Simulation summary

r2SCAN+rVV10 gives LiMg2Al9Sb8Te4 (230) [I222] an E_vac − E_VBM of 5.2 eV. DFT-r2SCAN gives LaNi6Ge4 (20-21) [P-6m2] a r2SCAN-calculated energy of nondissociative adsorption of H2O of -0.87 eV. an estimate of Ce³⁺'s light (r2SCAN+U ΔSCF and a learned potential's force constants) predicts that LiSrAlN2 [P2_1/c] has an estimated Stokes shift for trivalent cerium of 0.30 eV and an estimated FWHM of each of the two Ce³⁺ emission bands at 300 K of 227 meV. DFT-r2SCAN gives Sc2CO (100) [Fd-3m] a r2SCAN-calculated energy of nondissociative adsorption of NH3 of -0.78 eV. DFT-r2SCAN predicts that Cs8RaTi2O9 [P1] has a G of 7 GPa and an elastic modulus (E) of 19 GPa. DFT-r2SCAN predicts that MnTiN2 [P4/mmm] has an atomic volume of 9 Å3/atom. DFT-HSE06 gives NaAcS2 [R-3m] a calculated energy gap of 3.6 eV. DFT-r2SCAN gives Na2Hf3N4 (0001) [R-3m] a vacuum work function of 3.6 eV. DFT-r2SCAN gives CsTi30Ga9C18O6 [P-62m] a mean specific surface energy of the Wulff polyhedron of 0.62 J/m^2, an area fraction of the dominant facet family in the Wulff shape of 76 %, a particle flatness (Wulff model) of 5.72, an elongation ratio of the Wulff shape of 1, a particle sphericity from the Wulff construction of 0.57 and an energy of formation of a 5 nm nanocrystal of -1.135 eV atom⁻¹. DFT-r2SCAN predicts that Ac3Os4Ge13 [I-4m2] has a net magnetization of 0.0 Bohr magnetons per atom. r2SCAN+rVV10 gives Ca3Mg5F16 [P2/c] a density of 3.24 g/cm³, an energy relative to competing phases of 18 meV per atom and an E_coh of 5.26 eV atom⁻¹. r2SCAN+U predicts that Cu2Ni3O2(TeO3)2 [R-3m] has an E_form of -0.9 eV atom⁻¹. r2SCAN+rVV10 predicts that SrTh2SiBi2 [P-3m1] has a G of 33 GPa and an elastic modulus (E) of 83 GPa. r2SCAN+rVV10 predicts that Ba5Hf3O10(O2) [P2/m] has a net magnetization of 0.0 Bohr magnetons per atom. DFT-r2SCAN predicts that Ag3Au8 [C2/m] has a calculated energy gap of 0.0 eV. DFT-HSE06 gives cubic BaZrO3 [Pm-3m] a net magnetization of 0.0 Bohr magnetons per atom. DFT-r2SCAN predicts that Ag3NbO4 [P-1] has a K0 of 59 GPa. r2SCAN+U gives spinel MnCr2O4 a net magnetization of 0.1 Bohr magnetons per atom. Experiment gives it a saturation moment per atom of 0.1714 μB (net low-temperature moment based on neutron diffraction). DFT-r2SCAN predicts that Sm2HfN3 [C2/c] (remark: 4f moments left out) has a net magnetization of 0.0 Bohr magnetons per atom. DFT-r2SCAN predicts that LaAcCoAlO6 (11-20) [R3] (spin polarization neglected) has a surface energy per unit area of 1.6 J/m^2. DFT-r2SCAN predicts that HfW2B3 [Cmcm] has an atomic volume of 11 Å3/atom. DFT-r2SCAN gives BaMg2Au4 [I4/mmm] a net magnetization of 0.0 Bohr magnetons per atom. r2SCAN+rVV10 gives SiBrCl [Cmcm] an E_form of -0.9 eV atom⁻¹. DFT-r2SCAN gives Y4Si2PO8Cl [P2_1/m] a net magnetization of 0.0 Bohr magnetons per atom.